With DFT-PBEsol, we obtain for Al4PSbAs2 (I-4) a volume of 23.7 Å³/atom.
With DFT-PBE, we obtain for TiVO4 (P21/m) a volume of 16.4 Å³/atom.
With DFT-PBEsol, we obtain for MgO (magnesium oxide) a volume of 9.5 Å³/atom. Experiment gives it a volume of 9.34 Å³/atom (diffraction).
Calculations on BAlNP (R3m) with PET-MAD-S 1.6 (machine-learned potential) yield a volume of 11.5 Å³/atom.
Calculations on Si3C5 (P-43m) with GFN1-xTB (tight binding) yield a volume of 9.7 Å³/atom.
With PET-OMAD-S (machine-learned potential), we obtain for GePbCSn (P3m1) a volume of 23.3 Å³/atom.
Calculations on WNb (Pm) with PET-OMat-S (machine-learned potential) yield a volume of 17.1 Å³/atom.
Calculations on In3P2Sb (Imm2) with DFT-PBE yield a volume of 29.5 Å³/atom.